First-principles data

At the DFT-PBEsol level, trigonal Sn2SrP2 in No. 164 shows a cell volume per atom of 26.2 Å³ per atom.

According to DFT-PBEsol, AgNO3 in R-3c has a cell volume per atom of 12.7 Å³ per atom. Experiment gives AgNO3 (Pbca) a volume of 12.97 Å³/atom (diffraction).